Computed values

Crystal & Space group & System & measured & Theory & Remark & Result \\
\hline
monoclinic Al4P2AsSb & Cm, No. 8 & - & - & MACE-MPA-0 (machine-learned potential) & without LO-TO splitting & maximum zone-center phonon frequency (no LO-TO splitting) 402 1/cm \\
orthorhombic TaNb5As2P4 & Imm2, No. 44 & +1% uniaxial strain along [001] & - & SevenNet-0 (machine-learned potential) & - & volume 16.9 Å^3/atom \\
monoclinic ScGa2In3N6 & C2/m, No. 12 & +2% uniaxial strain along [001] & - & DFT (PBEsol) & - & calculated E_gap 0.97 eV \\
monoclinic Cd2Zn6S7Se & Cm, No. 8 & - & - & Stillinger-Weber (force field) & - & volume 21.4 Å^3/atom \\
cubic sodium oxide & Fm-3m, No. 225 & - & - & DFT (PBEsol) & - & calculated direct gap E_g,dir 1.951 eV \\
tetragonal ordered MgSe0.25Te0.75 & P-4m2, No. 115 & - & - & DFT (PBEsol) & - & min. optical phonon freq. at Γ (imag. as negative) 42.46 1/cm; average electronic part of the relative permittivity 5.446; polarization-averaged long-wavelength refractive index 2.334; signed birefringence (n_ε − n_ω) 0.007 \\
tetragonal NiCu5 & P4/mmm, No. 123 & +1% uniaxial strain along [100] & - & PET-OMat-S (machine-learned potential) & - & strain energy 0.501 meV per atom; uniaxial stress (tension positive) 1.324 GPa \\
tetragonal zirconium disulfide & P42/nmc, No. 137 & - & ZrS2 (1T octahedral layered, P-3m1): band gap = 1.68 eV & GW (G0W0@PBEsol) & - & calculated E_gap 1.51 eV \\
tetragonal Na7MnAs4 & P-42m, No. 111 & at 1 GPa & - & DFT (PBE) & - & cell length a 6.763 Å; c-axis lattice parameter 6.844 Å; calculated density 2.735 g/cm^3; mean distance to the closest neighbouring atom 2.706 Å; Na-site bond distance averaged over the first neighbor shell 3.210 Å \\
trigonal MnFe2Ni9 & P-3m1, No. 164 & +1.5% biaxial strain in the (0001) plane, other dimensions held & - & r2SCAN meta-GGA & - & net magnetization 1.35 μ_B/atom \\
monoclinic Mg3ZnCd2S3Se3 & Cm, No. 8 & - & - & GLLB-SC & - & directional harmonic mean hole mass ⟨1/m_h*⟩⁻¹ 0.517 m₀ \\
trigonal IrRhNiAl3 & P3m1, No. 156 & - & - & SevenNet-0 (machine-learned potential) & - & bulk modulus B_0 190 GPa \\
tetragonal RuNiAl2 & P4/mmm, No. 123 & - & - & SevenNet-l3i5 (machine-learned potential) & - & min. optical phonon freq. at Γ (imag. as negative) 105.1 1/cm \\
triclinic Te2Se7 & P1, No. 1 & - & - & DFT (PBEsol) & - & volume 25.6 Å^3/atom \\
trigonal TiCo2Al3 & P-3m1, No. 164 & - & - & MACE-MPA-0 (machine-learned potential) & - & min. optical phonon freq. at Γ (imag. as negative) 77.70 1/cm \\
SnGe3Si2N8 & Pm & +1.5% uniaxial strain along [100], other dimensions held & - & DFT (PBE) & - & electron band mass 0.28 m₀ \\
tetragonal VWN2Se2 & P4/mmm, No. 123 & -1.5% biaxial strain in the (001) plane & - & r²SCAN+rVV10 & - & highest spin magnetic moment among all atomic sites 1.457 μ_B \\
GeSb2Se4 & R3m & - & - & rVV10 & - & min. optical phonon freq. at Γ (imag. as negative) 36.76 1/cm \\
rhombohedral La2FeAlO6 & R-3, No. 148 & -1.5% biaxial strain in the (0001) plane & - & DFT (PBEsol) & - & average in-plane normal stress (+ tensile, − compressive) -5.623 GPa \\
B2 ZrRu & Pm-3m & - & a = 3.253 Å (diffraction) & DFT (PBE) & - & cell length a 3.270 Å; calculated density 9.135 g/cm^3; mean distance to the closest neighbouring atom 2.832 Å \\
orthorhombic CuBiSCl2 & Cmcm, No. 63 & - & - & r²SCAN+D3(BJ) & doubtful & directional harmonic mean hole mass ⟨1/m_h*⟩⁻¹ 1.169 m₀ \\
HfZrN2 & P4/mmm & on the lattice of HfTiN2 & - & DFT (PBEsol) & - & density of states N(E) averaged over approximately E_F ± 0.2 eV 0.282 states/eV per atom; mean Fermi speed 10.80 10⁵ m/s \\
trigonal Cu6SeS5 & P3m1, No. 156 & - & - & WC & - & density of states N(E) averaged over approximately E_F ± 0.4 eV 0.310 states/eV per atom \\
hexagonal boron nitride & P-6m2, No. 187 & - & BN (F-43m): volume = 5.91 Å³/atom (diffraction) & DFT-LDA & - & volume 8.7 Å^3/atom \\